Simulation summary

formula	symmetry	case	functional	remark	result	observed
CsLiHg4Bi2	P3m1	on the lattice of CsNa4LiBi2	r²SCAN	-	density of states within about 0.2 eV of the Fermi energy 0.381 states/eV per atom	-
orthorhombic Si$_{4}$TiV	F222, orthorhombic	(001) in-plane biaxial strain of +3%	MACE-MPA-0 (machine-learned potential)	-	volume 13.9 Å^3/atom	-
rhombohedral Pb$_{3}$Si$_{13}$	R3m, rhombohedral	ε = +3% along [0001], all other strain components zero	MS0	-	density of states within about 0.4 eV of the Fermi energy 0.129 states/eV per atom	-
monoclinic Hg$_{3}$Se$_{4}$Te$_{2}$Zn$_{3}$	Cm, monoclinic	(100) in-plane biaxial strain of -1.6%	HSE	-	unit-cell parameter a 16.10 Å; lattice parameter b 4.234 Å; c-axis length 10.11 Å; theoretical density 6.831 g/cm^3; mean nearest-neighbor separation 2.550 Å; d$_{min}$(Te–first shell) 2.606 Å	-
tetragonal CClP	I4mm, tetragonal	-	HSE06+D3	-	theoretical smallest valence-to-conduction band gap at the same k-point 4.674 eV; C$_{11}$ 2.42 GPa; C$_{12}$ 3.45 GPa; C$_{13}$ 1.42 GPa; C$_{33}$ 5.66 GPa; C$_{44}$ -0.84 GPa	-
monoclinic S$_{2}$Sb	C2/m, monoclinic	-	HSE06+D3	-	volume 26.0 Å^3/atom	-
tetragonal In$_{2}$Te$_{3}$	I4$_{1}$md, tetragonal	-	r²SCAN	-	volume 42.3 Å^3/atom	In2Te3 (F-43m): volume 35.18 Å³/atom (diffraction)
K3GaF6	I4/m	on the lattice of K3AlF6	r2SCAN0	-	theoretical smallest valence-to-conduction band gap at the same k-point 9.898 eV	-
trigonal Cu$_{3}$O$_{4}$P	P$\bar{3}$m1, trigonal	-	r2SCAN+D3(BJ)	-	ΔE$_{f}$ -1.30 eV atom⁻¹	-
trigonal MoNbS$_{6}$W	P3m1, trigonal	-	rev-vdW-DF2	-	ΔE$_{f}$ -1.09 eV atom⁻¹	-
monoclinic Pb$_{6}$S$_{5}$Se	C2/m, monoclinic	uniaxially strained by -0.8% along [100]	mBEEF	-	theoretical electronic band gap 0.74 eV	-
cubic Ni$_{5}$Ta	F$\bar{4}$3m, cubic	-	SOGGA	-	ΔE$_{f}$ -0.25 eV atom⁻¹	-
rhombohedral Bi$_{6}$O$_{8}$Se	R$\bar{3}$, rhombohedral	in the Bi$_{6}$O$_{8}$S lattice	r²SCAN	-	m$_{e}$* 0.46 m0	-
tetragonal Au$_{6}$NiPd	I4/mmm, tetragonal	(001) in-plane biaxial strain of +1%	r²SCAN	-	density of states within about 0.2 eV of the Fermi energy 0.409 states/eV per atom; total energy per atom referenced to zero strain 0.297 meV per atom; average in-plane stress (tensile positive) 0.351 GPa	-
tetragonal Fe$_{4}$NiPt$_{3}$	I4/mmm, tetragonal	-	GGA-PBEsol	-	volume 12.8 Å^3/atom	-
trigonal Ba$_{3}$Cu$_{2}$Mg$_{2}$Sb$_{4}$	P$\bar{3}$m1, trigonal	-	r²SCAN	-	volume 30.6 Å^3/atom	-
monoclinic In$_{6}$S$_{7}$	P2$_{1}$/m, monoclinic	ε = +1.6% along [010], all other strain components zero	PET-MAD-S 1.6 (machine-learned potential)	-	total energy per atom referenced to zero strain 1.721 meV per atom; σ$_{uniaxial}$ (tensile > 0) 1.440 GPa	-
monoclinic CdMgPb$_{2}$S$_{6}$Sn$_{2}$	C2, monoclinic	-	r²SCAN	-	volume 23.6 Å^3/atom	-
Sr6Pt2Au	P-31m	-1.2% biaxial strain in the (0001) plane	optB88-vdW	-	volume 37.6 Å^3/atom	-
tetragonal CaCo$_{2}$Pb$_{2}$	I4/mmm, tetragonal	-	HSE	-	bulk modulus B$_{0}$ 74 GPa	-
Sc2TlSe	R3m	-	MS1	-	volume 22.9 Å^3/atom	-
orthorhombic Cu$_{2}$Se$_{2}$SnTe	Imm2, orthorhombic	-	r²SCAN	-	volume 25.0 Å^3/atom	-
orthorhombic As$_{3}$BGa$_{2}$	Cmc2$_{1}$, orthorhombic	-	r²SCAN	-	m$_{e}$* 0.29 m0	-
trigonal MgPbSnTe$_{3}$	P3m1, trigonal	uniaxially strained by +3% along [0001]	r2SCANh	-	theoretical smallest valence-to-conduction band gap at the same k-point 1.230 eV	-
PdCr2Te4	C2/m	-	PET-OMat-S (machine-learned potential)	not the ground state	ΔE$_{f}$ -0.25 eV atom⁻¹	-
BaFeRhO6	P312	-	r²SCAN	doubtful	C$_{44}$ 34.46 GPa; Voigt-Reuss-Hill Poisson ratio ν$_{VRH}$ 0.332; longitudinal acoustic velocity (polycrystalline average) 5.579 km/s; speed of sound (shear waves, polycrystal) 2.799 km/s; Debye temperature Θ$_{D}$ from the average sound velocity 386.1 K	-
Pb2YNbO6	C2/m	+0.8% biaxial strain in the (001) plane	HSE	-	theoretical electronic band gap 3.11 eV	-
rhombohedral Co$_{3}$FeSc$_{2}$	R$\bar{3}$m, rhombohedral	+1.6% biaxial (0001) strain at constant perpendicular cell length	HSE	-	theoretical electronic band gap 0.00 eV	-
monoclinic AsCdGeP	C2, monoclinic	-	GGA-PBEsol	-	theoretical electronic band gap 0.25 eV	-
orthorhombic Al$_{2}$In$_{3}$P$_{3}$Sb$_{2}$	Imm2, orthorhombic	-	TM	-	volume 26.5 Å^3/atom	-
triclinic ClIZr	P$\bar{1}$, triclinic	-	r2SCAN+D3(BJ)+SOC	doubtful: it includes the strain energy of another functional's geometry	total-energy difference E − E(ordered C2/m) 14.79 meV per atom	-
Ba3Zn2Sn4	C2/m	-	HSE	-	theoretical electronic band gap 0.00 eV	-